First-principles data

According to DFT (r2SCAN), orthorhombic V12CuGe3 (space group Pmmm, no. 47) has a bulk modulus of 158 GPa.
Experiment gives Al2Si2O7 (phase not stated) a formation enthalpy of -767.5 kcal/mol (298 K). At the r2SCAN+rVV10 level, monoclinic Al2Si2O7 (space group P2_1/c, no. 14) shows a formation energy of -3.2 eV per atom.
Experimentally, Sn4Se3S (alloy, Pnma) has a band gap of 0.94 eV (300 K). According to hybrid DFT (HSE06), Sn4Se3S (space group R3m) has a computed band gap of 0.6 eV.
Measurements on NaCrSi2O6 (C2/c) find an ordered moment of 2.3 μB (for Cr). According to hybrid DFT (HSE06), NaCrSi2O6 (space group C2/c) (remark: the magnetic order is undecided) has a largest atomic moment of 2.43 μB, a magnetisation of 0.33 T and a lead of parallel spins over the best other order of 0.0 meV per magnetic atom.
According to DFT (r2SCAN), L12 MnNi3 (space group Pm-3m, no. 221) has a spin polarisation of the current, negative for the minority spin of 56 %, a lowest plasma frequency of any direction of 5.90 eV, a highest plasma frequency of any direction of 5.90 eV, a resistivity times mean free path of 9.5 10⁻¹⁶ Ω m², a resistivity times mean free path, along the best axis of 9.5 10⁻¹⁶ Ω m² and a resistivity times mean free path, along the worst axis of 9.5 10⁻¹⁶ Ω m².
According to DFT (r2SCAN), ZrTi2Bi (space group Cmcm) has a density of 8.10 g/cm³, an energy above competing phases of 86 meV/atom, a cohesive energy of 4.57 eV/atom and a states at Fermi level of 1.05 per eV per atom.
According to DFT (r2SCAN), orthorhombic Ca2Au3Ga5 (space group Ibam, no. 72) has a volume of 20 Å³ per atom.
According to DFT (r2SCAN), B2 YCd has a bulk modulus of 62 GPa.
At the the study of adsorption in HSE06 (starting from r2SCAN's structures) level, a (11-21) slab of hexagonal HfRhGa (space group P-62m, no. 189) (remark: on one of two sides that nearly tie) shows an adsorption energy of H by HSE06 of -0.711 eV.
According to the study of adsorption in HSE06 (starting from r2SCAN's structures), a (100) slab of monoclinic BaIr2Sb2 (space group P2_1/m, no. 11) has an adsorption energy of O by HSE06 of 0.26 eV, an adsorption energy of C by HSE06 of 2.69 eV and an adsorption energy of C less that of O by HSE06 of 2.428 eV.
At the DFT (r2SCAN) level, a (10-10) slab of hexagonal MoNiP2 (space group P6_3/mmc, no. 194) (no spin) shows a work function of 5.0 eV.
At the r2SCAN+rVV10 level, triclinic Tl16Hg7NbTe16 (space group P1, no. 1) shows a bulk modulus of 23 GPa.
According to DFT (r2SCAN), Ce2Pd2Pb (space group P4/mbm) has a largest atomic moment of 0.95 μB, a magnetisation of 0.00 T, a size of the spin polarisation at Fermi level of 0.00 % and a lead of parallel spins over the best other order of -15 meV per magnetic atom.
According to DFT (r2SCAN), orthorhombic La5Te3 (space group Pnma, no. 62) has a formation energy of -1.3 eV per atom.
At the DFT (r2SCAN) level, a (210) slab of A15 Mo3Ge shows a surface energy of 2.7 J/m².
According to DFT (r2SCAN), UTaC2 (space group R-3m) has a bulk modulus of 224 GPa.
As measured, NaMgAs (P4/nmm) has a volume of 23.26 Å³/atom (diffraction). At the r2SCAN+rVV10 level, tetragonal NaMgAs (space group P4/nmm, no. 129) shows a volume of 23 Å³ per atom.
When Ba2ZnTeO6 (12-layer polytype, R-3m) is measured, the band gap is 3.52 eV (powder, UV-visible absorption). According to G0W0 with spin-orbit coupling, Ba2ZnTeO6 (space group Fm-3m) has a computed band gap of 3.2 eV.
At the DFT (r2SCAN) level, interstitial S in HfMoC2 (space group R3m) (remark: with one C atom pushed out of its site, with the framework broken) shows a binding energy of one added S atom of -3.82 eV.
According to DFT-PBEsol, the (10-17) surface of SrCu2Ga (space group R-3m) has a work function of 3.2 eV.
According to DFT (r2SCAN), cubic Ni2GaO4 (space group Fd-3m, no. 227) has a shear modulus of 53 GPa and a Young's modulus of 146 GPa.
According to r2SCAN+rVV10, hexagonal Li3BaAg (space group P6_3/mmc, no. 194) has a volume of 26 Å³ per atom.
According to r2SCAN+rVV10, Cs3Bi4 (space group Immm) has a formation energy of -0.4 eV per atom.
According to DFT (r2SCAN), Ta2Nb (space group Fmmm) has a magnetic moment of 0.0 μB per atom.
According to r2SCAN+U, monoclinic Mg8V5O16 (space group C2/m, no. 12) has a volume of 10 Å³ per atom.
At the DFT (r2SCAN) level, a (001) slab of orthorhombic Pt2Al (space group Pnma, no. 62) shows a work function of 4.8 eV.
At the hybrid DFT (HSE06) level, Ba2MnO3 (space group C2/c) shows a computed least direct gap of 3.53 eV, a density of 5.88 g/cm³ and an energy above competing phases of -11 meV/atom.
At the r2SCAN+rVV10 level, trigonal ordered Mg0.2Zn0.8Te (space group P3m1, no. 156) shows a volume of 29 Å³ per atom.
At the DFT (r2SCAN) level, a (100) slab of cubic Fe13Si3 (space group Pm-3m, no. 221) shows a surface energy of 2.2 J/m².
According to r2SCAN+rVV10, orthorhombic BiAlSe3 (space group Ama2, no. 40) has a magnetic moment of 0.0 μB per atom.
In the lab, the (100) surface of Pb (Fm-3m) shows a work function of 4.01 eV ((100) face). According to DFT (r2SCAN), the (100) surface of Pb (space group Fm-3m) has a work function of 3.9 eV.
At the r2SCAN+rVV10 level, orthorhombic K4SnSe4 (space group Pnma, no. 62) shows a magnetic moment of 0.0 μB per atom.